First-principles data

Compound	Symmetry	System	measured	Functional	Remark	Maximum zone-center phonon frequency (no LO-TO splitting) [cm-1]
Ga2PAs	P3m1	+3.38% shear strain between [11-20] and [1-100]	-	PBEsol	without LO-TO splitting	372
HfZrNb₂Ge₂	#107	-	-	PBEsol	without LO-TO splitting	292
Ta₅Nb	#123	-	-	r2SCAN	without LO-TO splitting	191
Ti₃TeSe₅	#157	-	-	r²SCAN+D3(BJ)	without LO-TO splitting	302
BeTe	#216	uniaxial strain ε = -0.5% along [001]	BeTe (F-43m): highest zone-centre phonon 461 cm⁻¹ (film, Raman scattering)	r2SCAN	without LO-TO splitting	458
SNF	#114	-	-	r²SCAN+D3(BJ)	without LO-TO splitting	1162
KLiMgTe2	P3m1	-	-	HSE06	without LO-TO splitting	305
Sn₂TiSe₄Te₂	#12	at 6 gigapascals	-	r²SCAN+D3(BJ)	without LO-TO splitting	276
CdZn₄S₂Te₃	#160	+0.8% (101̄0) biaxial strain	-	Stillinger-Weber (force field)	without LO-TO splitting	413
Rb2Ga2SiGe	P-6m2	+2% biaxial strain in the (0001) plane	-	r2SCAN	without LO-TO splitting	329
Cd₂Zn₃S₂Te₃	#160	+1.6% (0001) biaxial strain	-	Stillinger-Weber (force field)	without LO-TO splitting	411
Sr₂CuO₃	#71	-	-	r2SCAN	without LO-TO splitting	523
Hf3ZrC4	Pmmm	-	-	PET-OMAD-S (machine-learned potential)	without LO-TO splitting	647
La₃CuAl₃Si₂	#189	-	-	PBEsol	without LO-TO splitting	289
Cs2KAgF6	Fm-3m	-	-	HSE06	doubtful: the cells may be in different spin or electronic states, so their differences needn't come from the stated change; without LO-TO splitting	476
FrLi₃S₂	#164	-1% (101̄0) biaxial strain	-	PBEsol	without LO-TO splitting	663
Ge	Cmcm	-	Ge (diamond, Fd-3m): highest zone-centre phonon 300.7 cm⁻¹ (single crystal, 298 K, Raman scattering)	r2SCAN	without LO-TO splitting	310
H4SnP2F2	C2/m	-1% biaxial strain in the (001) plane	-	r²SCAN+D3(BJ)	without LO-TO splitting	2490
CdHg₂In₃Sb₃Te₃	#8	-	-	r2SCAN	without LO-TO splitting	181
Zr₂Pd₃Ag	#99	-	-	MACE-MPA-0 (machine-learned potential)	without LO-TO splitting	184
SrB₂ZrS₃O₃	#1	-	-	PBE0-1/3	without LO-TO splitting	1275
Ga₄CO₄	#82	-	-	HSE06	without LO-TO splitting	783
Hf₂MoCN₂	#44	-	-	SevenNet-l3i5 (machine-learned potential)	without LO-TO splitting	588
Ta₄Au	#87	-1% (110) biaxial strain	-	PBEsol	without LO-TO splitting	186